tetragonal AlNiP [No. 129] was studied in PET-OMat-S (machine-learned potential), where its bulk modulus equals 118 GPa.

Within DSH, cubic Ra2YPO6 [No. 225] is found to have a calculated smallest direct gap of 7.504 eV.

cubic MgZnY4O8 [No. 216] was studied in LDA, where its mean electronic relative permittivity equals 3.991, its long-wavelength refractive index (mean over directions) equals 1.998 and its birefringence (extraordinary less ordinary index) equals 0.000.

Within PBEsol, trigonal LaHfNbO6 [No. 163] (ε_biax = -1% in the (0001) plane) is found to have an energy relative to the unstrained cell of 2.580 meV/atom and a mean in-plane stress, positive in tension of -2.953 GPa.

Within GW (G0W0@HSE06), NaLiBe2Sb2 [P-3m1] is found to have a calculated smallest direct gap of 2.415 eV.

Within r2SCAN+SOC, cubic Nb3Sb [No. 223] is found to have a calculated band gap of 0.00 eV. Experiment gives it a band gap of 0 eV (A15, a metal, no gap).

Lu2O2Te [P-3m1] was studied in r2SCAN, where its formation energy equals -3.09 eV per atom.

tetragonal YNi2Ga2C [No. 123] was studied in HISS, where its elastic constant C33 equals 243.9 GPa, its elastic constant C44 equals 92.57 GPa, its Poisson's ratio (Hill average) equals 0.269, its longitudinal speed of sound in a polycrystal equals 6.050 km/s, its transverse speed of sound in a polycrystal equals 3.402 km/s and its elastic Debye temperature equals 473.2 K.

hexagonal PtPd3 [No. 187] was studied in r2SCAN, where its resistivity at 300 K equals 20.2 μΩ cm.

Within r2SCAN, BeHgZn2Te4 [P-4m2] (remark: without LO-TO splitting) is found to have a highest zone-center phonon frequency of 444 cm⁻¹.

Within r2SCAN, rhombohedral ScAgS2 [No. 166] is found to have a volume of 23.0 Å³ per atom.

Within revTPSS, tetragonal Ta2Se [No. 129] is found to have a volume of 18.7 Å³ per atom. As measured, it has a volume of 18.67 Å³/atom (diffraction).

trigonal Si5C [No. 156] (under 4 GPa pressure) was studied in r2SCAN, where its change in volume equals -3.523 %.

Within r2SCAN, Al4P2AsSb [Amm2] is found to have a longest distance from P to its first shell of neighbours of 2.444 Å.

Rh3Ru [Pm-3m] was studied in PBEsol, where its density of states within about 0.2 eV of the Fermi level equals 1.180 states/eV per atom and its mean Fermi velocity equals 5.235 10⁵ m/s.

Within r2SCAN, NaCaMgInBr6 [R3] is found to have a lowest optical phonon at the zone centre (negative if imaginary) of 34.32 cm⁻¹, a mean electronic relative permittivity of 3.434, a long-wavelength refractive index (mean over directions) of 1.853 and a birefringence (extraordinary less ordinary index) of -0.038.